Simulation summary

DFT (LDA) predicts that cobalt niobium silicide (Co2NbSi2) (I4/mmm) has a volume of 12.3 A^3/atom.
DFT-PBEsol predicts that K2CaTa2O7 (I4/mmm) has a volume of 14.1 A^3/atom.
rev-vdW-DF2 predicts that rubidium gold iodide (Rb3AuI2) (I4/mmm) has a volume of 47.8 A^3/atom.
DFT-r2SCAN predicts that cesium beryllium arsenide (CsBeAs) (P4/nmm) has a volume of 26.0 A^3/atom.
DFT-r2SCAN gives ZnCu2SiS4 (Pmn2_1) a volume of 17.9 A^3/atom. In experiments on it, the volume is 18.26 Å³/atom (296 K, diffraction).
BLYP predicts that yttrium thallium tin iodide (YTlSnI6) (P312) has a volume of 51.7 A^3/atom.
WC gives barium tin fluoride (Ba2SnF6) (Immm) a volume of 18.4 A^3/atom.
GFN1-xTB (tight binding) predicts that open-framework Si (Si24) (Cmcm) has a volume of 23.7 A^3/atom. In the lab, Si (Fd-3m) shows a volume of 20.02 Å³/atom (298 K, diffraction).
PBEsol+D3(BJ) gives wurtzite ZnSe (P6_3mc) (-3% equibiaxial strain in (10-10)) a volume of 21.0 A^3/atom. Experimentally, unstrained ZnSe (P63mc) has a volume of 22.39 Å³/atom (diffraction).
DFT-r2SCAN gives yavapaiite-type SrGeP2O8 (C2/m) (uniaxially strained by -1% along [010]) a volume of 12.2 A^3/atom. When unstrained SrGeP2O8 (C2/c) is measured, the volume is 12.17 Å³/atom (293 K, diffraction).
DFT-HSE06 predicts that Cu5Si (P-62m) has a volume of 12.0 A^3/atom.
SevenNet-0 (machine-learned potential) gives strontium scandium oxide (Sr2Sc2O5) (C2/m) (at a pressure of 2.5 GPa) a volume of 14.1 A^3/atom.
SG4 gives NaGeH3 (P2_1/m) a volume of 13.1 A^3/atom.
r2SCAN-L gives titanium oxide (Ti6O) (P-31m) a volume of 15.2 A^3/atom. Experiment gives it a volume of 15.43 Å³/atom (diffraction).
OFR2 predicts that Ti4PdPt3Ge4 (P-43m) has a volume of 17.3 A^3/atom.
SCAN gives magnesium bismuth arsenide (Mg2Bi3As) (C2) a volume of 30.7 A^3/atom.
DFT-HSE06 predicts that Si5C4Ge (I-4) has a volume of 12.0 A^3/atom.
r2SCAN+D3(BJ) predicts that ZnCd3Te3Se (R3m) has a volume of 31.1 A^3/atom.
r2SCAN+D3(BJ) gives Ga4SeS5 (Cm) a volume of 20.5 A^3/atom.
revTPSS predicts that GaB2P2Sb (P3m1) has a volume of 16.6 A^3/atom.
HISS gives rock-salt InP (Fm-3m) a volume of 20.2 A^3/atom. Experimentally, InP (F-43m) has a volume of 25.03 Å³/atom (diffraction).
PET-OMat-S (machine-learned potential) gives iron germanide (FeGe2) (I4/mcm) (uniaxially strained by -0.8% along [001]) a volume of 14.5 A^3/atom.
r2SCAN-L gives InGaN2 (R3m) a volume of 13.6 A^3/atom.
DFT-HSE06 gives the Ti-Ir compound Ti4Ir (I4/m) a volume of 15.9 A^3/atom.
PET-OMat-S (machine-learned potential) gives 15R-SiC (at a pressure of 20 GPa) a volume of 9.7 A^3/atom. Measurements on SiC (P3m1) at ambient pressure find a volume of 10.33 Å³/atom (diffraction).
PET-OMat-S (machine-learned potential) predicts that the La-Rh-Au compound LaRhAu2 (I4/mmm) has a volume of 20.2 A^3/atom.
DFT-PBEsol predicts that BP (P63/mmc) (at 2 GPa) has a volume of 10.0 A^3/atom. In the lab, BP (F-43m) at ambient pressure shows a volume of 11.77 Å³/atom (diffraction).
r2SCAN+SOC predicts that scandium titanium carbide (Sc2TiC2) (C2/c) has a volume of 14.4 A^3/atom.
rev-vdW-DF2 gives Mo4S3Se2Te3 (P3m1) a volume of 21.1 A^3/atom.
r2SCAN+SOC predicts that TaAu (Cmme) (at 5 GPa) has a volume of 17.1 A^3/atom.
SevenNet-l3i5+D3(BJ) (machine-learned potential) predicts that Cs2AgTlCl4F2 (I4/mmm) has a volume of 26.6 A^3/atom.
DFT-HSE06 gives V2AlC MAX phase (-1% equibiaxial strain in (11-20)) a volume of 11.4 A^3/atom.